DFT results

formula, space group, case, experiment, theory, remark, result
AlTl₃, #187, -, -, PBE, doubtful, density of states within about 0.2 eV of the Fermi level 0.386 states/eV per atom; mean Fermi velocity 8.136 10⁵ m/s
cubic perovskite monostrontium ruthenate, -, -, -, LDA, doubtful: it includes the strain energy of another functional's geometry, energy relative to the I4/mcm structure 22.15 meV/atom
GeMg₂O₆Ti, #146, "biaxial ε_∥ = -2.4%, (101̄0) plane", -, PBE+U, doubtful, hole mass (harmonic mean over directions) 1.387 m_e
L10-ordered GaMn, -, spin-paired calculation, -, PBEsol, -, density of states within about 0.4 eV of the Fermi level 1.711 states/eV per atom; energy relative to the ferromagnetic start 425.9 meV per Mn atom
Al₂BiLaO₆, #225, -, -, PBEsol, -, Poisson's ratio (Hill average) 0.237; longitudinal speed of sound in a polycrystal 7.017 km/s; transverse speed of sound in a polycrystal 4.120 km/s; elastic Debye temperature 617.9 K
orthorhombic tridymite (silicon(IV) oxide), #20, uniaxially strained by +1.5% along [010], "SiO2 (amorphous): electron mass = 0.5 m_e (film, tunnelling effective mass, thermally grown thin oxide, Fowler-Nordheim tunnelling)", revPBE, -, electron effective mass 0.56 m_e
AlInN₃Y, #4, -, -, SevenNet-l3i5 (machine-learned potential), -, lowest optical phonon at the zone centre (negative if imaginary) 108.2 cm⁻¹
Ge₂Nb₃Si₂Zr, #25, -, -, PBEsol, -, density 7.190 g/cm³; mean distance to the nearest neighbour 2.632 Å; lattice constant a 3.607 Å; lattice constant b 7.689 Å; lattice constant c 4.758 Å; mean distance from the Nb site to its 12 nearest neighbours 2.892 Å
CaNi₅, #191, -, -, PBE, -, magnetic moment 0.38 μB/atom
AlNNb, #129, -, -, PBE, -, formation energy -0.58 eV/atom
lead metastannate (PbSnO₃), #99, -, "PbSnO3 (Fd-3m): band gap = 2.8 eV (powder, UV-vis diffuse reflectance)", HSEsol, -, theoretical smallest direct gap 3.526 eV
InAl3N4, P3m1, on the lattice of GaAl3N4, -, PBE, without LO-TO splitting, highest zone-center phonon 875 cm-1
Zn2Cd2SeTe3, C2, -, -, PBEsol, -, bulk modulus 48 GPa
N₅Ti₃Zr₂, #166, [0001]–[11̄00] shear strain: +1.5%, -, LDA, -, mean distance to the nearest neighbour 2.124 Å; shortest distance from Ti to its first shell of neighbours 2.102 Å; longest distance from Ti to its first shell of neighbours 2.128 Å
molybdenum(IV) telluride (MoTe₂), -, 2D sheet, -, PBE, -, ionization potential 4.89 eV
CNNbTi, #160, -, -, rSCAN, -, density of states within about 0.2 eV of the Fermi level 0.339 states/eV per atom; mean Fermi velocity 6.321 10⁵ m/s